DFT results

formula & space group & case & method & calculated bandgap [eV] & measured \\
\hline
half-Heusler ScNiSb & F$\bar{4}$3m, No. 216 & - & GW (G0W0 from PBE) & 0.66 & band gap 0.38 eV (Arrhenius fit of resistivity) \\
Cs2AgBiBr6 & Fm-3m & - & vdW-DF2 & 1.33 & band gap 1.79 eV (single crystal, 300 K, diffuse reflectance) \\
NaCl-type lithium iodide & - & -0.75% biaxial strain parallel to (001) & GW (G0W0 from PBE) & 5.88 & unstrained LiI (rock salt, Fm-3m): band gap 6.1 eV (mostly low-temperature values) \\
Mg$_{5}$Al$_{3}$ & Amm2, No. 38 & - & r2SCAN & 0.00 & - \\
GaBNP & P3m1, No. 156 & +3.6% biaxial strain parallel to (0001) & AM05 & 0.28 & - \\
rock-salt sodium bromide & Fm$\bar{3}$m, No. 225 & - & GW (G0W0 from LDA) & 6.54 & band gap 7.5 eV (rock-salt, approximate) \\
RbO3Br & R3m & -1% biaxial strain in the (0001) plane & HSE06@PBE & 5.20 & - \\
digold sulfide (Au$_{2}$S) & Pn$\bar{3}$m, No. 224 & +2% biaxial strain parallel to (001), zero out-of-plane strain & HSE06@PBE & 2.78 & - \\
β-carborundum & - & under an applied pressure of 9 GPa & HSE06@PBE & 2.26 & SiC (3C, zincblende, F-43m) at ambient pressure: band gap 2.4 eV (298 K) \\
antifluorite dilithium selenide & Fm$\bar{3}$m, No. 225 & -1% uniaxial deformation along [111] & HSE06@PBE & 3.75 & - \\
antifluorite Rb2Te & Fm-3m & - & GW (G0W0 from PBE) & 3.38 & Rb2Te (phase not stated): band gap 3.3 eV \\
ilmenite-type MgGeO3 & R-3 & - & LDA & 4.27 & MgGeO3 (Pbca): optical gap 5.68 eV (polycrystal, 295 K, diffuse reflectance) \\
YGaN$_{2}$ & P3m1, No. 156 & - & rSCAN & 1.32 & - \\
Zr$_{2}$NbCN$_{2}$ & P$\bar{3}$m1, No. 164 & using the Zr$_{2}$VCN$_{2}$ cell parameters & LAK & 0.00 & - \\
GaB$_{2}$N$_{2}$P & P3m1, No. 156 & using the AlB$_{2}$N$_{2}$P cell parameters & r2SCAN & 0.86 & - \\
zinc-blende ZnS & F-43m & - & PBE0@PBE & 4.15 & band gap 3.54 eV (sphalerite, 298 K) \\